* TaW$_{3}$(0001) surface in R$\bar{3}$m, film 3.7 angstroms in thickness: r2SCAN density of states within about 0.2 eV of the Fermi energy 1.102 states/eV per atom
* MnFe$_{3}$ in P$\bar{6}$m2: PET-OMat-S (machine-learned potential) volume 10.2 Å^3/atom
* Cd$_{4}$S$_{2}$SeTe in P3m1, Au$_\text{Cd}$ center (next to 1 S and 3 Se), 1 of 16 replaced: MACE-MPA-0+D3(BJ) (machine-learned potential) substitutional energy 1.68 eV
* GaAlSb2 in P-4m2: PBE theoretical electronic band gap 0.36 eV
* Ni$_{2}$AgSn in Fm$\bar{3}$m: PBEsol volume 14.1 Å^3/atom
* In2Ga3AlSb4As2 in Cm: r2SCAN+D4 (remark: doubtful: it includes the strain energy of another functional's geometry) formation energy per atom -0.23 eV atom⁻¹
* PdAu in R-3m, (10-10) surface, 4.1 Å film: PBEsol avg. NN distance r$_{NN}$ 2.701 Å, geometric slab thickness excluding atomic radii 2.669 Å, shortest interatomic contact 2.667 Å
* CrB-type yttrium monosilicide(100) surface, film 6.4 angstroms in thickness: PBE work function 3.72 eV
* InGaS$_{2}$ in R3m, nanosheet, 2 ML: r2SCAN+D3(BJ) (remark: doubtful) electron affinity χ 4.16 eV
* Pt$_{3}$SeS$_{5}$ in P3m1, Va$_\text{S}^{0}$ center (site 3 of 5), cell size N$_{atoms}$ = 36: optB88-vdW density of states within about 0.4 eV of the Fermi energy 0.216 states/eV per atom
* Zn$_{3}$Si$_{2}$GeN$_{6}$(10$\bar{1}$0) surface in P31m, film 9.4 angstroms in thickness: PBE ionization potential (IP) 5.13 eV
* NbPO5 in P4/nmm: PBEsol lattice parameter along the a axis 6.445 Å, lattice constant c 4.060 Å, crystal density 4.015 g/cc, avg. NN distance r$_{NN}$ 1.603 Å, shortest interatomic contact 1.535 Å
* beta-Ga2O3 in C2/m, (100) surface, 6.0 Å film: HSE06@PBE electron affinity χ 4.44 eV; vs observed: electron affinity 4 eV (single crystal, (100) face, photoemission spectroscopy)
* cubic barium dichloride, K$_\text{Ba}$ center, x_K = 25%: rSCAN total magnetization of the cell 0.935 μ_B, largest local magnetic moment (spin contribution) 0.115 μ_B
* Mo$_{4}$S$_{3}$Se$_{5}$ in P3m1, P$_\text{S}$ center (site 1 of 3), 1 of 9 replaced: PBE+D3(BJ) substitutional energy 1.68 eV
* AlIn$_{4}$GaSe$_{6}$, nanosheet: LAK (remark: doubtful: it includes the strain energy of another functional's geometry) formation energy per atom -0.71 eV atom⁻¹